First-principles data

hercynite (iron aluminate) by revPBE+D3 (remark: D3 may have made this false; in its own antiferromagnetic order) => net spin moment 0.00 μB per atom
orthorhombic neodymium orthoferrite by DFT (PBE) => a-axis lattice constant 5.695 Å, b lattice parameter 7.795 Å, c-axis length 5.455 Å [measured: a = 5.579 Å (polycrystal, 295 K, powder XRD, on the paper's own axes)]
CdCl2-type manganese(II) chloride by vdW-DF2 => a-axis lattice constant 3.783 Å, c-axis length 17.763 Å [measured: a = 3.711 Å (hexagonal)]
orthorhombic indium(I) iodide (Cmcm, No. 63) by r2SCAN+rVV10 => ε(0) 44.3 [measured: static permittivity 26 (orthorhombic, 298 K)]
ilmenite NiTiO3 (R-3) by r2SCAN0 => volume 9.9 A^3/atom [measured: volume 10.11 Å³/atom (diffraction)]
rock-salt LaTe (Fm-3m) by r2SCANh => a-axis lattice constant 6.482 Å [measured: a = 6.41 Å (rock-salt)]
hexagonal chromium disilicide by optB86b-vdW => volume 11.8 A^3/atom [measured: volume 12.02 Å³/atom (diffraction)]
CsCl-type thallium bromide (Pm3̄m, No. 221) by B3LYP => volume 35.5 A^3/atom [measured: volume 31.52 Å³/atom (diffraction)]
ferberite (iron tungstate), DFT+U geometry obtained with the r2SCAN functional by r2SCAN+U with independent particles and HSE06's gap, where absorption reaches 1 per μm => calculated Eg (optical) 2.45 eV
cotunnite-type lead bromide (Pnma, No. 62), geometry optimized at the r²SCAN+rVV10 level by G₀W₀@r2SCAN => calculated energy gap 4.68 eV [measured: band gap 4.1 eV (8 K, two-photon excitation spectroscopy)]
geikielite (MgTiO3) (R-3) by RPBE (remark: without LO-TO splitting) => top zone-centre optical mode 678 cm-1 [measured: highest zone-centre phonon 714 cm⁻¹ (powder, 293 K, Raman spectroscopy)]
C15 V₂Zr (Fd3̄m, No. 227) by revPBE+D3 => a-axis lattice constant 7.191 Å [measured: a = 7.439 Å (C15)]
wolframite-type MnMoO4 (P2/c) by BLYP => a-axis lattice constant 4.779 Å, b lattice parameter 5.867 Å, c-axis length 5.022 Å, β angle 90.63 deg
rocksalt vanadium monoxide (Fm3̄m, No. 225) by AM05 => V spin moment 1.44 μ_B
pyrite-type OsS2 (Pa-3), on the r2SCAN structure by G₀W₀@r2SCAN => calculated direct gap Eg^dir 0.80 eV
rocksalt zirconium nitride by DFT-LDA => heat of formation -2.14 eV/atom [measured: formation enthalpy -355.6 kJ/mol]